First-principles data

Task: estimate the DFT (PBE) result for the (100) surface plane of titanium orthosilicate (TiSiO$_{4}$) (Cmmm, No. 65) (9.4 Å thick film).
Answer: theoretical energy gap 0.7 eV

Q: What does PBEsol+D3(BJ) give for BiSb$_{3}$Se$_{6}$ (Cm, No. 8) (remark: doubtful: the gap is so narrow that the bands may be crossed or inverted)?
A: The theoretical energy gap is 0.1 eV.

Task: estimate the DFT (PBE) result for a 2D form of CdTeMoO$_{6}$ (P$\bar{4}$2$_{1}$m, No. 113) (1 ML).
Answer: theoretical energy gap 3.2 eV
Experimentally, bulk CdTeMoO6 (tetragonal, P-421m) has a band gap of 3.59 eV.

Task: estimate the r2SCAN meta-GGA result for Co$_{4}$GeSi$_{3}$ (Pm, No. 6).
Answer: theoretical energy gap 0.0 eV

Task: estimate the GLLB-SC result for a (110)-oriented slab of zinc telluride (ZnTe) (around 9 Å in thickness).
Answer: theoretical energy gap 2.8 eV

Q: What does DFT (PBEsol) give for the (11$\bar{2}$0) surface plane of ZrHfC$_{2}$ (R$\bar{3}$m, No. 166) (9.8 Å thick film)?
A: The theoretical energy gap is 0.0 eV.

Task: estimate the HSE06@PBE result for the (010) surface plane of Zn$_{2}$CdSSe$_{2}$ (Cm, No. 8) (4.1 Å thick film).
Answer: theoretical energy gap 3.2 eV

Q: What does HSE06@PBE give for the (001) surface plane of magnesium tantalate (MgTa$_{2}$O$_{6}$) (P4$_{2}$/mnm, No. 136) (9.3 Å thick film)?
A: The theoretical energy gap is 4.6 eV.
Experiment gives bulk MgTa2O6 (P42/mnm) a band gap of 4.28 eV (absorption edge in optical transmission).

Q: What does HSE06@PBE give for the (10-10) surface of MgLiP (P-62m) (22.7 Å film)?
A: The theoretical energy gap is 1.1 eV.
Experiment gives bulk MgLiP (F-43m) an optical gap of 2.43 eV (taken as a direct gap, at an unstated temperature).

Task: estimate the PBE0@PBE result for the (100) surface of SnSi2Ge3 (I-4m2) (8.1 Å film, hydrogen-capped).
Answer: theoretical energy gap 2.2 eV

Task: estimate the HSE06 hybrid DFT result for a sheet of ZrSSe.
Answer: theoretical energy gap 1.4 eV

Task: estimate the HSE06@PBE result for Hf$_{2}$GeSiO$_{8}$ (C2, No. 5).
Answer: theoretical energy gap 6.3 eV

Task: estimate the WC result for ScAlN2 (R-3m).
Answer: theoretical energy gap 0.7 eV

Task: estimate the HSE06 hybrid DFT result for AlInZnO$_{4}$ (R3m, No. 160).
Answer: theoretical energy gap 3.5 eV

Task: estimate the HSE06 hybrid DFT result for a 2D form of PtPdTe$_{4}$O$_{10}$ (P$\bar{1}$, No. 2) (2 monolayers).
Answer: theoretical energy gap 2.0 eV

Task: estimate the DFT (PBEsol) result for a 2D form of Mo$_{2}$S$_{3}$Te.
Answer: theoretical energy gap 1.5 eV

Task: estimate the DFT (PBE) result for the (010) surface plane of CdPt$_{2}$CaSr (Imm2, No. 44) (8.8 Å thick film).
Answer: theoretical energy gap 0.0 eV

Task: estimate the PBE0 result for ScInN$_{2}$ (Cm, No. 8).
Answer: theoretical energy gap 3.2 eV

Q: What does PBE0@PBE give for wurtzite aluminum arsenide (P6$_{3}$mc, No. 186)?
A: The theoretical energy gap is 3.1 eV.
Experimentally, AlAs (phase not stated) has a band gap of 2.23 eV (4 K, indirect).

Task: estimate the r2SCAN meta-GGA result for the (10$\bar{1}$0) surface plane of Sn$_{2}$AuNi (P$\bar{3}$m1, No. 164) (10.9 Å thick film).
Answer: theoretical energy gap 0.0 eV

Q: What does DFT (PBEsol) give for NbTa$_{5}$C$_{3}$ (Cm, No. 8)?
A: The theoretical energy gap is 0.0 eV.

Q: What does LDA (VWN) give for ZrHfS$_{4}$ (C2/m, No. 12)?
A: The theoretical energy gap is 0.6 eV.

Task: estimate the RPBE result for the (010) surface plane of SnSiO$_{4}$ (Cmmm, No. 65) (6.5 Å thick film).
Answer: theoretical energy gap 1.6 eV

Q: What does PBE0@PBE give for a 2D form of ZrHfSe$_{4}$ (C2/m, No. 12) (1 ML)?
A: The theoretical energy gap is 1.8 eV.